DFT results

PbSb2O6-type CaSb₂O₆, +2.25% uniaxial strain parallel to [11̄00] by DFT-PBEsol (remark: without LO-TO splitting) -> highest Γ-point phonon frequency 646 1/cm
VSiO4 in I41md by DFT-PBEsol (remark: without LO-TO splitting) -> highest Γ-point phonon frequency 854 1/cm
β-Sn₃N₄ by PET-MAD-S 1.6 (machine-learned potential) (remark: without LO-TO splitting) -> highest Γ-point phonon frequency 754 1/cm
Sn₂CGe in P3m1 by PET-OMat-S (machine-learned potential) (remark: without LO-TO splitting) -> highest Γ-point phonon frequency 482 1/cm
GeSi2 in P-3m1, +3.6% biaxial strain in the (0001) plane by DFT-PBE (remark: without LO-TO splitting) -> highest Γ-point phonon frequency 469 1/cm
Co₄GeSi₃ in R3 by GFN1-xTB (tight binding) (remark: without LO-TO splitting) -> highest Γ-point phonon frequency 411 1/cm
SnWTe₈ in P422 by DFT-PBE (remark: without LO-TO splitting) -> highest Γ-point phonon frequency 161 1/cm
wurtzite GaN in P63mc by DFT (LDA) (remark: without LO-TO splitting) -> highest Γ-point phonon frequency 698 1/cm; vs measured: highest zone-centre phonon = 692 cm⁻¹ (300 K, inelastic x-ray scattering)